monoclinic HfZr2S3Se3 in Cm was studied in HSE06+D3, where its lattice constant a equals 19.24 Å, its lattice constant b equals 3.704 Å, its lattice constant c equals 6.180 Å, its density equals 5.234 g/cm³, its mean distance to the nearest neighbour equals 2.584 Å and its β of the conventional cell equals 90.01 °.

Within DFT (LDA), the (11-20) surface of IrAg2CuAl4 in P3m1 (10.5 Å film) (remark: doubtful: the cells may differ in a second way, such as a distortion that only some of them made, so their differences needn't come from the stated change) is found to have a work function of 4.79 eV.

The (100) surface of AuCu2Zn in I-4m2 (9.4 Å film) was studied in optB88-vdW, where its work function equals 4.83 eV.

Ni substituting for Sb in rhombohedral Sb in R-3m (1 in 32) was studied in BEEF-vdW, where its density of states within about 0.4 eV of the Fermi level equals 0.337 states/eV per atom.

In experiments on Ta2N (P-31m), the formation enthalpy is -270.7 kJ/mol (298.15 K, combustion bomb calorimetry). hexagonal Ta2N in P-31m was studied in DFT (r2SCAN), where its formation energy equals -1.03 eV/atom.

In experiments on undoped CdTe (F-43m), the band gap is 1.5 eV (bulk). Substitutional Pt on the Cd site in CdTe (substitution level 1/16) was studied in hybrid DFT (HSE06) (remark: doubtful), where its computed widest gap near the Fermi level equals 0.331 eV, its computed gap between filled and empty levels equals 0.331 eV, its net spin moment of the cell equals 2 μB and its largest spin moment on one atom equals 0.716 μB.

A neutral Ta-site vacancy in trigonal TaNbC in P3m1 (27-atom host supercell) was studied in hybrid DFT (HSE06), where its density of states within about 0.4 eV of the Fermi level equals 0.290 states/eV per atom.

Within rev-vdW-DF2, a (11-20) film of NiAuSnSb (about 10 Å thick (on the ordered crystal's own axes), with In for the outermost Sn) is found to have a work function of 4.73 eV.

Within DFT (LDA), a neutral Sc-site vacancy (8-fold site) in hexagonal Sc5Si3 in P6_3/mcm (32-atom host supercell) is found to have a density of states within about 0.4 eV of the Fermi level of 0.705 states/eV per atom.

the tetragonal Pb4SnSSe4(100) surface in I4/m (9.5 Å thick film) was studied in LAK, where its electron affinity equals 3.34 eV.

Zr2VAuN in P4/mmm was studied in DFT-PBEsol, where its formation energy equals -0.98 eV/atom.

the monoclinic ScBiSe3(100) surface in P2_1/m (13.0 Å thick film) was studied in DFT (LDA), where its electron affinity equals 5.42 eV.

A neutral Si-site vacancy (site 5 of 5) in tetragonal ordered RuGe0.125Si0.875 in P4/mmm (32-atom host supercell) was studied in hybrid DFT (HSE06), where its density of states within about 0.4 eV of the Fermi level equals 0.160 states/eV per atom.

BaCa6Mg2 in P4/mmm was studied in HSEsol, where its density of states within about 0.4 eV of the Fermi level equals 0.929 states/eV per atom.

Substitutional P on the S site (site 1 of 8) in monoclinic BeCdZn2S4 in Cm (substitution level 1/16) was studied in DFT (r2SCAN), where its substitution energy equals 2.36 eV.

Within DFT (r2SCAN), a neutral Al antisite on the La site (next to 2 Al, 6 Ga and 4 La) in triclinic La3Ga3Al in P-1 (28-atom host supercell) is found to have a density of states within about 0.4 eV of the Fermi level of 0.548 states/eV per atom.

the monoclinic ordered InP0.6Sb0.4(100) surface in C2 (19.4 Å thick film) was studied in PET-OMAD-S (machine-learned potential), where its surface energy equals 0.71 J/m2.

Within HSE06+D3(BJ), rhombohedral Sn3PtS8 in R-3m is found to have a computed widest gap near the Fermi level of 1.841 eV and a computed gap between filled and empty levels of 1.841 eV.

Within DFT-PBEsol, cubic MnRhTe in F-43m is found to have an elastic Debye temperature of 230.4 K.

Within DFT-PBEsol, the hexagonal TiCoGe(10-10) surface in P6_3mc (13.7 Å thick film) is found to have a work function of 4.81 eV.

monoclinic ordered Zr1.5Ti0.5B in Cm was studied in rSCAN (remark: doubtful: it includes the strain energy of another functional's geometry), where its energy of mixing from Zr2B and Ti2B in the C2/m structure equals 38.23 meV/atom.

Experiment gives Ge2SSe (alloy, Pnma) a band gap of 1.38 eV (polarised absorption and photoreflectance). Within rev-vdW-DF2, Ge2SSe in P21/c is found to have a computed band gap of 0.89 eV.

the orthorhombic BaYb2NiO5(100) surface in Immm (7.4 Å thick film) was studied in DFT-PBEsol (remark: doubtful: the cells may be in different spin or electronic states, so their differences needn't come from the stated change; 4f moments left out), where its magnetic moment equals 0.11 μB/atom.

trigonal MoVSe4 in P-3m1 was studied in r²SCAN+D3(BJ), where its density of states within about 0.4 eV of the Fermi level equals 0.156 states/eV per atom, its spin polarisation near the Fermi level equals -23.42 % and its largest spin moment on one atom equals 1.089 μB.

In experiments on Na3SbO4 (P2/c), the volume is 12.21 Å³/atom (diffraction). tetragonal Na3SbO4 in P4_122 was studied in DFT (r2SCAN), where its volume equals 12.1 Å³/atom.

Within DFT-PBEsol, the monoclinic Rh5Cu(100) surface in C2/m (11.9 Å thick film) is found to have a work function of 4.57 eV.

Substitutional Cd on the Al site (site 5 of 6) in monoclinic ordered AlAs0.5Sb0.5 in Pm (x_Cd = 8.33%) was studied in MS-B86bl (remark: doubtful: the moment doesn't fit the electron count, so bands are partly filled on this k-mesh), where its net spin moment of the cell equals 0.547 μB and its largest spin moment on one atom equals 0.064 μB.

Within DFT (r2SCAN), substitutional In on the Rh site in hexagonal Sr3RhN3 in P6_3/m (substitution level 1/4) is found to have a substitution energy of 0.53 eV.

Within DD-r²SCANH, cubic CuBC4N4 in P-43m is found to have a computed widest gap near the Fermi level of 6.398 eV and a computed gap between filled and empty levels of 6.398 eV.

Within r²SCAN+rVV10, tetragonal Rb2MgCl2Br2 in I4/mmm is found to have a hole mass (harmonic mean over directions) of 1.980 m_e.

monoclinic ordered KFeAl0.5Ga0.5H6 in C2 was studied in DFT-PBEsol, where its energy of mixing from KFeAlH6 and KFeGaH6 in the P312 structure equals -0.265 meV/atom.

the trigonal RbPtO6I(11-20) surface in P312 (7.8 Å thick film) was studied in hybrid DFT (HSE06), where its mean distance to the nearest neighbour equals 1.947 Å, its distance between the film's outermost nuclei equals 7.762 Å and its shortest distance between two atoms equals 1.754 Å.